Crystal; Space group; Case; lab value; Theory; Remark; Result
Bi-IV; -; -0.75% biaxial strain in the (100) plane; "Bi (Cmce): a = 4.53, c = 4.87 Å (film, 1 layer, 295 K, STM, on the paper's own axes); unstrained Bi (native bismuth, R-3m): density = 9.8 g/cm³"; DFT (PBEsol); -; "unit cell dimension a 11.33 angstrom; length of lattice vector b 6.564 angstrom; unit-cell parameter c 6.572 angstrom; ρ_calc 11.36 g/cm³; average nearest-neighbor distance 3.301 angstrom; shortest Bi nearest-neighbour distance 3.245 angstrom"
TiSi2O6; No. 5; +1% biaxial strain in the (100) plane; -; DFT (PBEsol); -; "unit cell dimension a 9.375 angstrom; length of lattice vector b 5.015 angstrom; unit-cell parameter c 5.745 angstrom; ρ_calc 2.460 g/cm³; average nearest-neighbor distance 1.647 angstrom; shortest Ti nearest-neighbour distance 1.803 angstrom"
ordered Ta1.5Nb0.5O5; No. 6; -; -; DFT (PBEsol); -; "unit cell dimension a 3.883 angstrom; length of lattice vector b 3.839 angstrom; unit-cell parameter c 12.99 angstrom; ρ_calc 6.826 g/cm³; average nearest-neighbor distance 1.904 angstrom; conventional-cell β 90.09 deg"
h-BN; No. 194; -1% uniaxial strain along [1-100]; "unstrained BN (hexagonal (h-BN), P63/mmc): a = 2.504, c = 6.66 Å; unstrained BN (hexagonal, P63/mmc): density = 2.2 g/cm³"; rev-vdW-DF2; -; "unit cell dimension a 2.493 angstrom; unit-cell parameter c 6.544 angstrom; ρ_calc 2.326 g/cm³; average nearest-neighbor distance 1.438 angstrom; shortest N nearest-neighbour distance 1.438 angstrom; longest N bond length in the first coordination shell 1.446 angstrom"
Co2PdPtCu4; No. 99; -; -; DFT (PBE); -; "unit cell dimension a 2.683 angstrom; unit-cell parameter c 14.13 angstrom; ρ_calc 10.99 g/cm³; average nearest-neighbor distance 2.555 angstrom; shortest Pd nearest-neighbour distance 2.613 angstrom; longest Pd bond length in the first coordination shell 2.683 angstrom"
ScBi2FeO6; No. 146; -; -; DFT (PBEsol); not the ground state; "unit cell dimension a 5.641 angstrom; unit-cell parameter c 14.07 angstrom; ρ_calc 7.899 g/cm³; average nearest-neighbor distance 2.055 angstrom; shortest O nearest-neighbour distance 1.952 angstrom; longest O bond length in the first coordination shell 2.492 angstrom"
B2 IrAl; No. 221; -; a = 2.988 Å (B2, Ir-rich, nominal 49 at.% Al, ingot alloy, XRD), density = 13.709 g/cm³ (X-ray); DFT (PBE); -; "unit cell dimension a 3.016 angstrom; ρ_calc 13.27 g/cm³; average nearest-neighbor distance 2.612 angstrom; shortest Ir nearest-neighbour distance 2.612 angstrom; longest Ir bond length in the first coordination shell 2.612 angstrom"
TaReS4; P-6m2; at 6 GPa; -; r2SCAN+rVV10; -; "unit cell dimension a 3.228 angstrom; unit-cell parameter c 11.36 angstrom; ρ_calc 8.027 g/cm³; average nearest-neighbor distance 2.409 angstrom; average distance from the Ta site to its 6 nearest neighbors 2.438 angstrom"